hexagonal In$_2$SbBr in P$\bar{6}$m2, no. 187
functional: PBEsol+D3(BJ)
density of states within about 0.2 eV of the Fermi level: 0.445 states/eV per atom

Ga5P2As3 in Imm2
functional: PET-MAD-S 1.6+D3(BJ) (machine-learned potential)
volume: 21.4 Å³ per atom

Zr2S2TeSe in P3m1
functional: PBE+D3(BJ)
density: 5.197 g/cm³
mean distance to the nearest neighbour: 2.631 Å
lattice constant a: 3.715 Å
lattice constant c: 24.23 Å
mean distance from the Zr site to its 6 nearest neighbours: 2.674 Å

SnPtSe$_4$, sheet, ΔL/L$_0$ = +2.4% along the in-plane direction orthogonal to a shortest lattice vector, other dimensions clamped
functional: PBE
electron affinity: 4.64 eV

monoclinic Ge$_3$Sn in C2/m, no. 12, [001]–[010] shear strain: +1.5%
functional: LDA
density of states within about 0.2 eV of the Fermi level: 0.084 states/eV per atom

Mn2AsCl in P4mm
functional: RPBE
largest spin moment on one atom: 3.459 μB

WO3 in P4/nmm, -3% biaxial strain in the (001) plane, other dimensions held
functional: PBE
lowest optical phonon at the zone centre (negative if imaginary): -171.4 cm⁻¹

cubic ThBi in Pm$\bar{3}$m, no. 221
functional: r2SCAN
formation energy: -0.64 eV per atom

hexagonal TiSiO$_4$ in P$\bar{6}$m2, no. 187, under uniaxial strain of +3% in the [1$\bar{1}$00] direction
functional: rigid-ion Morse (force field)
volume: 20.2 Å³ per atom

Li in Im-3m
functional: PBEsol
volume: 20.1 Å³ per atom
measured: volume 21.61 Å³/atom (293 K, diffraction)

monoclinic GeSiO$_4$ in C2, no. 5
functional: SevenNet-l3i5 (machine-learned potential)
volume: 16.4 Å³ per atom

tetragonal Pb$_2$ZrTiO$_6$ in P4/mmm, no. 123
functional: vdW-DF2
remark: doubtful
hole mass (harmonic mean over directions): 0.466 m_e

monoclinic GeSi$_3$O$_8$ in C2/m, no. 12, under uniaxial strain of -1% in the [001] direction
functional: PET-MAD-S 1.6 (machine-learned potential)
energy relative to the unstrained cell: 0.724 meV/atom
uniaxial stress, positive in tension: -2.979 GPa

tetragonal Ti$_2$Ta$_2$VN$_5$ in I4mm, no. 107
functional: PET-OMat-S (machine-learned potential)
formation energy: -1.32 eV per atom

monoclinic H$_4$MgO$_2$BrCl in Cm, no. 8
functional: PBE
remark: doubtful
hole mass (harmonic mean over directions): 1.578 m_e

orthorhombic Sc$_3$InN$_4$ in Cmmm, no. 65, (001) in-plane biaxial strain of +2.4%
functional: GW (G0W0@PBEsol)
calculated smallest direct gap: 1.682 eV